{"formula": "Ni", "sg": "Fm-3m", "xc": "AM05", "density of states within about 0.2 eV of the Fermi level [states/eV per atom]": 1.625, "mean Fermi velocity [10⁵ m/s]": 2.951, "spin polarisation near the Fermi level [%]": -79.33, "largest spin moment on one atom [μB]": 0.680, "measured": "ordered moment 0.6 μB (for Ni, reduced to saturation at 0 K)"}
{"formula": "PdZnAl4", "sg": "#97", "case": "under biaxial strain of +2.4% in the (100) plane", "xc": "DFT (PBE)", "density of states within about 0.2 eV of the Fermi level [states/eV per atom]": 0.360, "energy relative to the unstrained cell [meV/atom]": 6.291, "mean in-plane stress, positive in tension [GPa]": 2.881}
{"formula": "In2BAs3", "sg": "P3m1", "xc": "DFT-LDA", "density of states within about 0.2 eV of the Fermi level [states/eV per atom]": 0.075}
{"formula": "CrZrCN", "sg": "R3m", "case": "-1% biaxial strain in the (0001) plane", "xc": "DFT (PBE)", "remark": "not the ground state", "density of states within about 0.2 eV of the Fermi level [states/eV per atom]": 0.565, "mean Fermi velocity [10⁵ m/s]": 3.060, "spin polarisation near the Fermi level [%]": 51.93, "largest spin moment on one atom [μB]": 2.076}
{"formula": "BiP6", "sg": "C2/m", "case": "+1% uniaxial strain along [001]", "xc": "DFT-LDA", "density of states within about 0.2 eV of the Fermi level [states/eV per atom]": 0.406}
{"formula": "AuHg", "sg": "#194", "xc": "DFT (r2SCAN)", "density of states within about 0.2 eV of the Fermi level [states/eV per atom]": 0.226, "mean Fermi velocity [10⁵ m/s]": 12.13}
{"formula": "InGa2N2As", "sg": "#156", "case": "P = 6 GPa", "xc": "DFT (r2SCAN)", "density of states within about 0.2 eV of the Fermi level [states/eV per atom]": 0.146}
{"formula": "cubic vanadium(IV) carbide", "xc": "SCAN", "density of states within about 0.2 eV of the Fermi level [states/eV per atom]": 0.535, "mean Fermi velocity [10⁵ m/s]": 4.916}
{"formula": "MoFe", "sg": "#67", "case": "uniaxial strain ε = +2% along [100]", "xc": "DFT-LDA", "density of states within about 0.2 eV of the Fermi level [states/eV per atom]": 0.800, "spin polarisation near the Fermi level [%]": -7.09, "largest spin moment on one atom [μB]": 2.146}
{"formula": "Pt2GeSi", "sg": "Pmma", "case": "+2% biaxial strain in the (001) plane", "xc": "DFT (PBE)", "density of states within about 0.2 eV of the Fermi level [states/eV per atom]": 0.187}
{"formula": "MoCu", "sg": "#123", "xc": "revPBE", "density of states within about 0.2 eV of the Fermi level [states/eV per atom]": 0.724, "mean Fermi velocity [10⁵ m/s]": 5.549}
{"formula": "Mo3Al5", "sg": "#123", "case": "sheared by +3% between the [110] and [001] axes", "xc": "DFT-LDA", "density of states within about 0.2 eV of the Fermi level [states/eV per atom]": 0.658, "energy relative to the unstrained cell [meV/atom]": 3.537, "shear stress [GPa]": 2.595}